Simulation summary

- CaRh2As2 (space group #139), NSP calculation: r²SCAN volume 17.9 Å³ per atom
- NaRh4As2Te (space group #123): r²SCAN shear modulus 44 GPa, Young's modulus 117 GPa
- AgAuS (space group #70): HSE calculated least direct gap 1.67 eV
- GdMgAg2 (space group #225): r2SCAN+rVV10 (remark: the magnetic order is undecided) largest atomic moment 7.18 μB, magnetisation 0.00 T, size of the spin polarisation at Fermi level 0.0 %, lead of parallel spins over the best other order -1 meV per magnetic atom
- elpasolite Cs2NaYBr6: r2SCAN+rVV10 density 4.04 g/cm³, energy above competing phases -11 meV/atom, cohesive energy 3.70 eV/atom [expt.: Cs2NaYBr6 (Fm-3m): density = 3.9 g/cm³ (Ce-doped)]
- K3PrS3 (space group #161), gap: HSE06, wavelength: 589, thickness: 500: an independent-particle absorption spectrum (PBE, shifted to HSE06's gap) (remark: 4f levels left out) calculated height of the onset of absorption above the band gap 0.15 eV, spread of the onset of absorption between polarisations 0.04 eV, absorption coefficient at 589 nm 0.00 per μm, limiting solar efficiency of a film 500 nm thick 2.3 %, refractive index at 589 nm 2.21, birefringence at 589 nm 0.173
- Rb2PtN2 (space group Immm): r2SCAN+rVV10 formation energy -0.01 eV per atom
- Cs3Co3FeO8 (space group #81): PBE+U net magnetic moment 0.13 μB per atom
- CoPt2Be (space group P4/mmm): GGA-PBE volume 12.6 Å³ per atom
- SrAgTeCl (space group #129): r2SCAN+rVV10 net magnetic moment 0.00 μB per atom
- Li3VO4 (space group Cmcm): r²SCAN volume 10.9 Å³ per atom [expt.: Li3VO4 (Pmn21): volume = 10.65 Å³/atom (diffraction)]
- LaY2Ge6 (space group #115): r²SCAN lowest plasma frequency of any direction 2.21 eV, highest plasma frequency of any direction 4.61 eV, root-mean-square Fermi velocity 5.90 10⁵ m/s, resistivity times mean free path 20.4 10⁻¹⁶ Ω m², resistivity times mean free path, along the best axis 15.8 10⁻¹⁶ Ω m², resistivity times mean free path, along the worst axis 49.0 10⁻¹⁶ Ω m²
- Rb2MnBr4 (space group P4/mmm): r²SCAN magnetisation μ0M in r2SCAN 0.00 T
- titania(B): GGA-PBE volume 12.2 Å³ per atom [expt.: TiO2 (P42/mnm): volume = 10.41 Å³/atom (diffraction)]
- vacancy-ordered double perovskite rubidium hexabromostannate(IV) (space group #225): vdW-DF3-opt2 density 4.31 g/cm³, energy above competing phases -84 meV/atom
- elpasolite Cs2NaLaI6: HSEsol calculated band gap 4.19 eV
- CuPSe (space group #15): r2SCANh calculated least direct gap 1.21 eV, density 4.88 g/cm³
- Sr2Rh3Ag (space group #166): GGA-PBEsol formation energy -0.20 eV per atom
- Gd2Os5Ga9 (space group #139): r²SCAN density 12.33 g/cm³, energy above competing phases 51 meV/atom, cohesive energy 4.99 eV/atom, states at Fermi level 0.14 per eV per atom
- CsAuUTe3 (space group Cmcm): HSE calculated least direct gap 1.48 eV
- LaPd2Pt3 (space group #191): r²SCAN density 14.01 g/cm³, energy above competing phases -10 meV/atom, cohesive energy 5.64 eV/atom, states at Fermi level 0.75 per eV per atom
- Li3Fe3Te2O12 (space group #3): r²SCAN volume 10.5 Å³ per atom
- La2ZnO4 (space group Cmce): r²SCAN density 6.88 g/cm³, energy above competing phases 57 meV/atom, cohesive energy 6.00 eV/atom
- potassium germanium trichloride (KGeCl3) (space group #19): HSE calculated band gap 4.51 eV